DFT results

## zinc-blende AlAs (F-43m)
r2SCAN-L results
remark: without LO-TO splitting
highest phonon wavenumber at q = 0 (without LO–TO splitting): 354 1/cm
experimental value: highest zone-centre phonon 363 cm⁻¹ (zinc blende, Raman)

## Cu3N (Pm-3m)
vdW-DF3-opt2 results
remark: without LO-TO splitting
highest phonon wavenumber at q = 0 (without LO–TO splitting): 649 1/cm
experimental value: Cu3N (cubic anti-ReO3, Pm-3m): highest zone-centre phonon 629.1 cm⁻¹ (film, FTIR reflectivity and transmissivity)

## cubic spinel CdCr2O4
revTPSS results
remark: without LO-TO splitting
highest phonon wavenumber at q = 0 (without LO–TO splitting): 661 1/cm
experimental value: highest zone-centre phonon 647 cm⁻¹ (cubic spinel, single crystal, 290 K, Raman scattering)

## ferroelectric NaNO2
HSE06 hybrid DFT results
remark: without LO-TO splitting
highest phonon wavenumber at q = 0 (without LO–TO splitting): 1428 1/cm
experimental value: highest zone-centre phonon 1320 cm⁻¹ (ferroelectric, 298 K, nu1 internal mode, A1; only TO frequencies listed)

## BiTeI (P3m1)
r2SCAN-L results
remark: without LO-TO splitting
highest phonon wavenumber at q = 0 (without LO–TO splitting): 148 1/cm
experimental value: highest zone-centre phonon 150 cm⁻¹ (trigonal layered ambient-pressure phase, single crystal, polarised Raman spectroscopy)

## Mn3O4 (I41/amd)
AM05 results
remark: without LO-TO splitting
highest phonon wavenumber at q = 0 (without LO–TO splitting): 592 1/cm
experimental value: highest zone-centre phonon 660 cm⁻¹ (tetragonal spinel, single crystal, 300 K, Raman scattering)

## alpha-Cr2O3
optB86b-vdW results
remark: without LO-TO splitting
highest phonon wavenumber at q = 0 (without LO–TO splitting): 634 1/cm

## I1 Sb1 Se1 (Pnma)
DFT (PBEsol) results
remark: without LO-TO splitting
highest phonon wavenumber at q = 0 (without LO–TO splitting): 207 1/cm
experimental value: I1 Sb1 Se1 (Pnma): highest zone-centre phonon 206 cm⁻¹ (film, Raman scattering)

## wurtzite GaN
HSEsol results
remark: without LO-TO splitting
highest phonon wavenumber at q = 0 (without LO–TO splitting): 722 1/cm
experimental value: highest zone-centre phonon 692 cm⁻¹ (300 K, inelastic x-ray scattering)

## Ba3V2O8 (R-3m)
r2SCAN meta-GGA results
remark: without LO-TO splitting
highest phonon wavenumber at q = 0 (without LO–TO splitting): 872 1/cm

## delafossite LaCuO2
optB88-vdW results
remark: without LO-TO splitting
highest phonon wavenumber at q = 0 (without LO–TO splitting): 628 1/cm
experimental value: highest zone-centre phonon 652 cm⁻¹ (3-layer polytype, powder, Raman)

## Fe2 Mg1 O4 (Imma)
r2SCAN+U, harmonic results
remark: without LO-TO splitting
highest phonon wavenumber at q = 0 (without LO–TO splitting): 703 1/cm

## wurtzite ZnO (P63mc)
BLYP results
remark: without LO-TO splitting
highest phonon wavenumber at q = 0 (without LO–TO splitting): 498 1/cm
experimental value: highest zone-centre phonon 552 cm⁻¹ (the silent B1 mode, at 10 K, by inelastic neutron scattering, on a single crystal)

## Ruddlesden-Popper Sr2TiO4 (I4/mmm)
rVV10 results
remark: without LO-TO splitting
highest phonon wavenumber at q = 0 (without LO–TO splitting): 537 1/cm
experimental value: highest zone-centre phonon 578 cm⁻¹ (powder, Raman)

## 413 MAX phase AlTi4N3
revPBE results
remark: without LO-TO splitting
highest phonon wavenumber at q = 0 (without LO–TO splitting): 584 1/cm
experimental value: highest zone-centre phonon 592 cm⁻¹ (300 K, Raman scattering)

## rock salt NbC
OFR2 results
remark: without LO-TO splitting
highest phonon wavenumber at q = 0 (without LO–TO splitting): 521 1/cm
experimental value: zone-centre TO phonon 17 THz (zone-centre optical mode, TO and LO not distinguished)

## cubic NiO
PET-OMat, harmonic, on a structure that the potential relaxed and DFT didn't results
remark: without LO-TO splitting
highest phonon wavenumber at q = 0 (without LO–TO splitting): 329 1/cm
experimental value: highest zone-centre phonon 399 cm⁻¹ (at room temperature, by infrared reflectivity, on a single crystal)

## Nb2AlC MAX phase (P63/mmc)
rev-vdW-DF2 results
remark: without LO-TO splitting
highest phonon wavenumber at q = 0 (without LO–TO splitting): 639 1/cm

## rock salt LiH
RPBE results
remark: without LO-TO splitting
highest phonon wavenumber at q = 0 (without LO–TO splitting): 551 1/cm
experimental value: highest zone-centre phonon 590.4 cm⁻¹ (zone-centre TO phonon)

## S3 Zr1 (P21/m)
LAK results
remark: without LO-TO splitting
highest phonon wavenumber at q = 0 (without LO–TO splitting): 555 1/cm
experimental value: highest zone-centre phonon 527 cm⁻¹ (monoclinic S3 Zr1 type, Raman spectroscopy)

## zinc blende BP (F-43m)
revTPSS results
remark: without LO-TO splitting
highest phonon wavenumber at q = 0 (without LO–TO splitting): 808 1/cm
experimental value: highest zone-centre phonon 794 cm⁻¹ (zinc blende, 300 K, Raman scattering)

## spinel ZnCo2O4
HSEsol results
remark: without LO-TO splitting
highest phonon wavenumber at q = 0 (without LO–TO splitting): 767 1/cm
experimental value: ZnCo2O4 (Fd-3m): highest zone-centre phonon 717.8 cm⁻¹ (film, resonance Raman)

## Cs2SO4 (Pnma)
PBE+D3 results
remark: without LO-TO splitting
highest phonon wavenumber at q = 0 (without LO–TO splitting): 1090 1/cm

## Cs2HfF6 (P-3m1)
PBEsol, harmonic, on the crystal relaxed again in that results
remark: without LO-TO splitting
highest phonon wavenumber at q = 0 (without LO–TO splitting): 572 1/cm

## Ba1 Mn1 O3 (P63mc)
AM05 results
remark: without LO-TO splitting
highest phonon wavenumber at q = 0 (without LO–TO splitting): 663 1/cm
experimental value: highest zone-centre phonon 663 cm⁻¹ (polycrystal, 300 K, infrared reflectivity)

## fluorite-type SrCl2
vdW-DF2 results
remark: without LO-TO splitting
highest phonon wavenumber at q = 0 (without LO–TO splitting): 179 1/cm

## franklinite (ZnFe2O4)
rVV10 results
remark: without LO-TO splitting
highest phonon wavenumber at q = 0 (without LO–TO splitting): 670 1/cm
experimental value: highest zone-centre phonon 647 cm⁻¹ (spinel, 300 K, Raman spectroscopy)

## ilmenite NiTiO3
HSE06+D3 results
remark: D3 may have made this false; without LO-TO splitting
highest phonon wavenumber at q = 0 (without LO–TO splitting): 738 1/cm
experimental value: highest zone-centre phonon 705 cm⁻¹ (powder, Raman spectroscopy)

## B1 PbSe
OFR2 results
remark: without LO-TO splitting
highest phonon wavenumber at q = 0 (without LO–TO splitting): 49 1/cm
experimental value: zone-centre TO phonon 44 cm⁻¹ (NaCl type, 77 K)

## NaCl-type BaSe
RPBE results
remark: without LO-TO splitting
highest phonon wavenumber at q = 0 (without LO–TO splitting): 91 1/cm
experimental value: highest zone-centre phonon 100 cm⁻¹ (infrared reflection TO mode)

## tetragonal Na3SbS4 (P-421c)
BLYP results
remark: without LO-TO splitting
highest phonon wavenumber at q = 0 (without LO–TO splitting): 342 1/cm

## delafossite CuCrO2
AM05 results
remark: without LO-TO splitting
highest phonon wavenumber at q = 0 (without LO–TO splitting): 682 1/cm
experimental value: highest zone-centre phonon 703 cm⁻¹ (3-layer polytype, powder, Raman)